formula  symmetry  system  theory  remark  result  lab value
KSnH  P21/m  -  HSE  -  calculated smallest direct gap 0.866 eV  -
Cs$_{2}$LaAgI$_{6}$  -  (10$\bar{1}$0) slab, ≈7 Å thick, I → Br substitution at the outermost I sites  PBEsol+D3(BJ)  -  calculated smallest direct gap 2.743 eV  -
SrSi2-type barium disilicide (001) surface  -  slab thickness = 11.7 Å  HSE  doubtful: the gap is so narrow that the bands may be crossed or inverted  calculated smallest direct gap 0.431 eV  BaSi2 (Pnma): smallest direct gap = 1.39 eV (film, 500 nm, 295 K, direct absorption edge from photocurrent spectrum)
Pb$_{6}$Se$_{5}$Te  C2/m, #12  -  HSE  -  calculated smallest direct gap 0.881 eV  -
Sn4GeTe5  I4  -  HSE  -  calculated smallest direct gap 0.736 eV  -
α-cristobalite silica (101) surface  P4$_{1}$2$_{1}$2, #92  slab thickness = 8.2 Å  GW (G₀W₀@r2SCAN)  -  calculated smallest direct gap 9.308 eV  bulk SiO2 (P42/mnm): optical gap = 8.75 eV (single crystal, 290 K, optical absorption threshold)
RaGa$_{2}$Br$_{6}$  R3, #146  two-dimensional crystal, 1 layer thick  HSE06+D3(BJ)  -  calculated smallest direct gap 4.615 eV; hole mass (harmonic mean over directions) 7.581 m_e  -
LaCN$_{2}$F (100) surface  Cmcm, #63  slab thickness = 7.7 Å  sX-LDA  -  calculated smallest direct gap 4.183 eV  -
InAl$_{3}$As$_{3}$Sb (010) surface  Cm, #8  slab thickness = 8.3 Å  r²SCAN  -  calculated smallest direct gap 1.690 eV  -
ordered PbSe$_{0.5}$Te$_{0.5}$ (100) surface  Pmn2$_{1}$, #31  slab thickness = 6.8 Å  GW (G₀W₀@r2SCAN)  -  calculated smallest direct gap 1.764 eV  bulk PbSe0.5Te0.5 (alloy, Fm-3m): band gap = 0.3 eV (300 K, optical gap)
In$_{3}$Al$_{2}$P$_{4}$As  C2, #5  -  HSE  -  calculated smallest direct gap 2.171 eV  -
NaLiNb2Se4  P-3m1  (10-10) surface, 6.1 Å film  r²SCAN  -  calculated smallest direct gap 0.387 eV  -
TlCuTiTe$_{3}$  P2$_{1}$/m, #11  -  r²SCAN  -  calculated smallest direct gap 0.215 eV  -
aluminum niobate (AlNbO$_{4}$)  P2/c, #13  (001) surface, slab thickness = 12.2 Å  HSE03  -  calculated smallest direct gap 4.123 eV  -
orthorhombic RbSrCl3  Pnma  (001)-oriented surface, 15.2 Å slab  GGA-PBEsol  -  calculated smallest direct gap 4.814 eV  -
SrCaNCl  R3m, #160  -  HSE  -  calculated smallest direct gap 3.234 eV  -
Y$_{2}$CN$_{2}$O$_{2}$ (11$\bar{2}$0) surface  P$\bar{3}$m1, #164  slab thickness = 7.4 Å  HSE12  -  calculated smallest direct gap 4.459 eV  -
ordered PbSe$_{0.75}$Te$_{0.25}$  P2$_{1}$/m, #11  -  BLYP  -  calculated smallest direct gap 0.647 eV  -
hafnium molybdate (HfMo$_{2}$O$_{8}$)  P$\bar{3}$m1, #164  two-dimensional crystal, 1 layer thick  r2SCAN+rVV10  -  calculated smallest direct gap 3.955 eV  -
Rb$_{2}$MgCl$_{2}$Br$_{2}$ (100) surface  I4/mmm, #139  slab thickness = 7.5 Å  TASK  doubtful: the result may have an error that comes from the set-up or the analysis  calculated smallest direct gap 5.831 eV  -
lanthanum(III) selenide (La$_{2}$Se$_{3}$)  P2$_{1}$/m, #11  (100) surface, slab thickness = 8.2 Å  HISS  -  calculated smallest direct gap 2.517 eV  bulk La2Se3 (I-43d): band gap = 2.3 eV
CdSn$_{4}$Se$_{5}$ (110) surface  I4/mmm, #139  slab thickness = 11.8 Å  HSE  -  calculated smallest direct gap 1.213 eV  -
CdBr2  P63mc  -  rVV10  -  calculated smallest direct gap 2.405 eV  CdBr2 (R-3m): band gap = 4.5 eV
half-Heusler lithium zinc arsenide (110) surface  -  slab thickness = 4.2 Å  HSE  -  calculated smallest direct gap 2.083 eV  bulk LiZnAs (F-43m): band gap = 1.51 eV (300 K, optical absorption edge)
Sr$_{2}$ScBiO$_{6}$ (11$\bar{2}$0) surface  R$\bar{3}$, #148  slab thickness = 8.7 Å  vdW-DF  -  calculated smallest direct gap 1.359 eV  -
HfSeHBr  R3m  sheet, 1 layer  rVV10  -  calculated smallest direct gap 2.201 eV  -
SbSeCl  R$\bar{3}$m, #166  two-dimensional crystal, 1 layer thick  rVV10  -  calculated smallest direct gap 1.718 eV  -
Ag$_{2}$GeSTe$_{2}$ (010) surface  Cmc2$_{1}$, #36  slab thickness = 7.3 Å  GGA-PBEsol  -  calculated smallest direct gap 0.530 eV  -
bismuth oxysulfide (Bi$_{2}$O$_{2}$S)  Pnnm, #58  (100) surface, slab thickness = 3.8 Å  HSE  -  calculated smallest direct gap 2.590 eV  -
AuCoS$_{2}$ (010) surface  P2/c, #13  slab thickness = 16.6 Å  HSEsol  -  calculated smallest direct gap 0.682 eV  -
Ca$_{2}$ZrO$_{4}$ (010) surface  Pbam, #55  slab thickness = 4.9 Å  HSEsol  -  calculated smallest direct gap 4.760 eV  -
SrAg$_{2}$GeS$_{4}$  Pmn2$_{1}$, #31  -  TM  -  calculated smallest direct gap 1.669 eV  -